How well do first-principles methods describe K4VP2S9 (Pna21)?

Volume
- calculated, r2SCAN+rVV10: 25.74 Å³/atom
- lab: 26.17 Å³/atom (180 K, diffraction)